Relaxed structures from a DFT study of Ni on Ga's site in Ga2O3 (C2/m)

They can include metastable forms and reference structures, such as a clean host or a free molecule. Learned potentials proposed many of the starting structures, and made any amorphous part.

A periodic cell (Ga31NiO48, charge +1), relaxed in DD-RSH-CAM with forces of up to 0.16 eV/Å left:
80
Lattice="7.5168 1.5199 -5.6385 -6.1282 7.5993 -0.0024 4.7396 7.5993 5.6432" pbc="T T T"
O 3.446 6.098 -5.275
Ga 5.327 3.035 -4.602
Ga 5.322 6.068 -4.614
O 7.246 3.027 -4.275
O 1.125 7.612 -4.276
Ga 8.206 4.558 -3.981
Ga 2.088 6.083 -3.981
Ga 2.103 9.121 -3.944
O 5.041 7.707 -3.513
O 5.01 1.518 -3.432
O 5.01 4.57 -3.445
O 2.522 3.032 -2.193
O 2.52 6.082 -2.199
O 8.613 7.605 -2.213
O 2.513 9.126 -2.176
O 2.499 12.158 -2.203
Ga 5.423 4.564 -1.66
Ga -0.67 6.093 -1.665
Ga 5.431 7.626 -1.674
Ga -0.674 9.104 -1.664
Ga 5.428 10.609 -1.668
O 0.279 4.563 -1.357
O 6.391 6.096 -1.404
O 0.302 7.599 -1.356
O 6.418 9.118 -1.359
O 0.263 10.638 -1.356
O 6.398 12.138 -1.402
Ga 2.181 1.526 -1.05
Ga 2.195 4.563 -1.039
Ga 8.314 6.084 -1.041
Ga 2.208 7.6 -1.025
Ga 8.326 9.113 -1.032
Ga 2.185 10.646 -1.025
O 4.076 4.544 -0.365
O 4.088 7.597 -0.377
O 10.21 9.119 -0.367
O 4.081 10.633 -0.378
O 4.08 13.682 -0.366
O -2.032 6.18 -0.321
O -2.034 9.016 -0.321
O 2.056 3.015 0.375
O 2.031 6.084 0.377
O -3.979 7.596 0.441
O 8.17 7.594 0.373
O 2.028 9.108 0.386
O 8.178 10.646 0.368
O 2.04 12.157 0.367
Ni -2.191 7.6 0.955
Ga 3.935 9.117 1.047
Ga -2.198 10.643 1.036
Ga 3.94 12.162 1.037
Ga 3.939 15.201 1.035
Ga 3.932 6.074 1.051
O -0.376 7.594 1.346
O -0.299 4.554 1.353
O 5.845 6.072 1.369
O 5.85 9.12 1.378
O -0.302 10.639 1.367
O 5.856 12.162 1.364
Ga 0.662 6.076 1.65
Ga 6.82 7.595 1.664
Ga 0.66 9.114 1.652
Ga 6.83 10.639 1.66
Ga 0.695 12.153 1.659
O -2.478 9.006 2.133
O 3.615 4.54 2.207
O 3.634 7.593 2.202
O 3.634 10.642 2.196
O 3.631 13.685 2.208
O 1.1 9.105 3.427
O 1.13 12.159 3.445
O 1.1 15.194 3.459
Ga 4.042 7.595 3.983
Ga 4.048 10.637 3.976
Ga -2.09 12.152 3.987
O 5.023 9.113 4.295
O -1.106 13.674 4.289
Ga 0.801 10.624 4.593
Ga 0.793 13.665 4.589
O 2.695 10.652 5.264

A periodic cell (Ga31NiO48, charge +1, net moment 4 μB), relaxed in DD-RSH-CAM with forces of up to 0.20 eV/Å left:
80
Lattice="7.5168 1.5199 -5.6385 -6.1282 7.5993 -0.0024 4.7396 7.5993 5.6432" pbc="T T T"
O 3.45 6.1 -5.242
Ga 5.343 5.97 -4.721
Ga 5.316 3.011 -4.606
O 7.227 3.041 -4.284
O 1.102 7.601 -4.277
Ga 8.204 4.56 -3.98
Ga 2.066 6.075 -3.977
Ga 2.07 9.125 -3.979
O 5.018 4.553 -3.464
O 5.001 1.509 -3.448
O 5.088 7.61 -3.37
O 2.502 3.049 -2.212
O 2.529 6.1 -2.203
O 8.626 7.593 -2.2
O 2.528 9.107 -2.206
O 2.51 12.158 -2.207
Ga 5.423 4.551 -1.677
Ga -0.697 6.08 -1.667
Ga -0.69 9.124 -1.679
Ga 5.42 10.639 -1.678
O 0.282 4.566 -1.357
O 6.419 6.063 -1.371
O 0.27 7.601 -1.354
Ga 5.493 7.599 -1.446
O 6.423 9.133 -1.36
O 0.285 10.639 -1.382
O 6.405 12.153 -1.372
Ga 2.192 1.54 -1.054
Ga 2.199 4.569 -1.052
Ga 8.34 6.069 -1.036
Ga 2.177 7.606 -1.032
Ga 8.343 9.117 -1.042
Ga 2.196 10.639 -1.044
O 4.08 4.572 -0.374
O -2.049 9.131 -0.389
O 10.215 9.112 -0.369
O 4.079 10.628 -0.38
O 4.086 13.677 -0.37
O -2.036 6.071 -0.34
O 4.063 7.599 -0.335
O 2.039 3.046 0.37
O 2.036 6.082 0.37
O -4.056 7.582 0.401
O 8.163 7.595 0.37
O 2.03 9.112 0.372
O 8.176 10.644 0.36
O 2.044 12.154 0.366
Ni -2.175 7.659 0.948
Ga -2.201 10.656 1.034
Ga 3.932 12.16 1.033
Ga 3.93 15.187 1.039
Ga 3.922 6.078 1.073
Ga 3.919 9.124 1.063
O -0.316 4.57 1.379
O 5.843 6.086 1.361
O -0.322 7.585 1.376
O 5.845 9.109 1.364
O -0.291 10.646 1.357
O 5.843 12.157 1.358
Ga 0.671 9.119 1.649
Ga 6.821 10.637 1.646
Ga 0.699 6.076 1.659
Ga 6.833 7.597 1.687
Ga 0.695 12.162 1.656
O 3.609 4.56 2.204
O 3.616 7.602 2.215
O -2.493 9.115 2.169
O 3.621 10.644 2.192
O 3.616 13.673 2.202
O 1.108 9.106 3.423
O 1.109 12.155 3.446
O 1.122 15.196 3.464
Ga 4.054 7.595 3.988
Ga 4.073 10.636 3.957
Ga -2.083 12.158 3.981
O 5.032 9.115 4.28
O -1.102 13.673 4.286
Ga 0.792 10.617 4.573
Ga 0.798 13.671 4.603
O 2.701 10.621 5.231

A periodic cell (Ga31NiO48, net moment 1 μB), relaxed in DD-RSH-CAM with forces of up to 0.10 eV/Å left:
80
Lattice="7.5168 1.5199 -5.6385 -6.1282 7.5993 -0.0024 4.7396 7.5993 5.6432" pbc="T T T"
O 3.435 6.067 -5.281
Ga 5.339 3.032 -4.61
Ga 5.314 6.076 -4.59
O 7.262 3.025 -4.275
O 1.137 7.615 -4.278
Ga 8.218 4.558 -3.979
Ga 2.094 6.083 -3.98
Ga 2.13 9.121 -3.954
O 5.025 1.518 -3.448
O 5.018 4.541 -3.442
O 4.989 7.568 -3.436
O 2.501 3.053 -2.215
O 2.493 6.084 -2.193
O 8.609 7.604 -2.209
O 2.511 9.123 -2.174
O 2.507 12.163 -2.199
Ga 5.429 4.562 -1.658
Ga -0.692 6.084 -1.66
Ga 5.419 7.594 -1.668
Ga -0.69 9.128 -1.668
Ga 5.421 10.625 -1.678
O 0.279 4.562 -1.364
O 6.407 6.078 -1.359
O 0.278 7.606 -1.356
O 6.397 9.112 -1.357
O 0.286 10.646 -1.368
O 6.407 12.145 -1.377
Ga 2.219 1.538 -1.061
Ga 2.188 4.564 -1.039
Ga 8.32 6.083 -1.039
Ga 2.189 7.6 -1.023
Ga 8.312 9.112 -1.036
Ga 2.191 10.647 -1.027
O 4.073 4.574 -0.372
O -2.045 6.082 -0.367
O 4.075 7.596 -0.359
O 10.218 9.114 -0.378
O -2.049 9.151 -0.397
O 4.079 10.635 -0.366
O 4.089 13.688 -0.374
O 2.042 3.048 0.363
O 2.02 6.094 0.384
O -3.99 7.599 0.417
O 8.177 7.596 0.373
O 2.023 9.11 0.39
O 8.176 10.631 0.363
O 2.05 12.159 0.375
Ga 3.93 6.078 1.046
Ni -2.209 7.596 0.99
Ga 3.932 9.114 1.046
Ga -2.201 10.633 1.031
Ga 3.943 12.161 1.04
Ga 3.952 15.203 1.031
O -0.293 4.545 1.36
O 5.848 6.077 1.374
O -0.376 7.593 1.365
O 5.849 9.117 1.374
O -0.293 10.643 1.356
O 5.852 12.166 1.358
Ga 6.823 10.642 1.646
Ga 0.648 6.079 1.654
Ga 6.825 7.597 1.66
Ga 0.647 9.109 1.653
Ga 0.693 12.154 1.654
O 3.627 4.558 2.203
O 3.638 7.596 2.21
O -2.512 9.111 2.178
O 3.64 10.639 2.202
O 3.643 13.688 2.198
O 1.092 9.102 3.428
O 1.123 12.144 3.433
O 1.116 15.194 3.446
Ga 4.063 7.595 3.987
Ga 4.057 10.633 3.985
Ga -2.073 12.155 3.979
O 5.043 9.113 4.291
O -1.086 13.674 4.287
Ga 0.804 10.624 4.597
Ga 0.826 13.658 4.589
O 2.7 10.621 5.265

A periodic cell (Ga31NiO48, net moment 3 μB), relaxed in DD-RSH-CAM with forces of up to 0.12 eV/Å left:
80
Lattice="7.5168 1.5199 -5.6385 -6.1282 7.5993 -0.0024 4.7396 7.5993 5.6432" pbc="T T T"
O 3.434 6.072 -5.268
Ga 5.328 3.036 -4.605
Ga 5.317 6.078 -4.595
O 7.24 3.036 -4.273
O 1.112 7.601 -4.277
Ga 8.21 4.559 -3.979
Ga 2.082 6.08 -3.98
Ga 2.094 9.118 -3.979
O 5.016 1.518 -3.442
O 5.014 4.554 -3.441
O 5.01 7.599 -3.444
O 2.504 3.04 -2.204
O 2.5 6.08 -2.197
O 8.624 7.6 -2.201
O 2.505 9.119 -2.195
O 2.506 12.161 -2.201
Ga 5.435 4.559 -1.659
Ga -0.695 6.079 -1.66
Ga 5.433 7.599 -1.661
Ga -0.693 9.119 -1.662
Ga 5.432 10.635 -1.664
O 0.283 4.56 -1.364
O 6.41 6.079 -1.363
O 0.279 7.599 -1.361
O 6.408 9.117 -1.363
O 0.284 10.638 -1.365
O 6.41 12.154 -1.366
Ga 2.201 1.522 -1.048
Ga 2.195 4.559 -1.039
Ga 8.322 6.08 -1.039
Ga 2.192 7.6 -1.032
Ga 8.321 9.116 -1.037
Ga 2.196 10.641 -1.038
O 4.081 4.565 -0.375
O -2.049 6.069 -0.372
O 4.083 7.598 -0.369
O -2.051 9.13 -0.376
O 10.218 9.116 -0.372
O 4.082 10.638 -0.371
O 4.085 13.682 -0.375
O 2.043 3.046 0.372
O 2.04 6.086 0.375
O -4.069 7.596 0.374
O 8.173 7.597 0.372
O 2.042 9.114 0.379
O 8.172 10.635 0.369
O 2.046 12.154 0.373
Ga 3.935 6.078 1.041
Ni -2.198 7.597 1.018
Ga 3.935 9.116 1.043
Ga -2.199 10.635 1.037
Ga 3.935 12.158 1.041
Ga 3.938 15.198 1.035
O -0.288 4.556 1.363
O 5.849 6.077 1.367
O -0.3 7.596 1.359
O 5.847 9.118 1.366
O -0.287 10.637 1.361
O 5.846 12.159 1.362
Ga 0.684 6.078 1.656
Ga 6.823 7.598 1.66
Ga 0.682 9.114 1.658
Ga 6.822 10.639 1.657
Ga 0.692 12.155 1.658
O 3.624 4.558 2.2
O 3.634 7.596 2.203
O -2.507 9.115 2.194
O 3.631 10.638 2.2
O 3.629 13.68 2.2
O 1.107 9.113 3.438
O 1.118 12.152 3.439
O 1.119 15.196 3.439
Ga 4.058 7.596 3.984
Ga 4.05 10.636 3.983
Ga -2.079 12.157 3.978
O 5.03 9.118 4.281
O -1.098 13.673 4.278
Ga 0.806 10.633 4.603
Ga 0.812 13.671 4.596
O 2.697 10.626 5.267
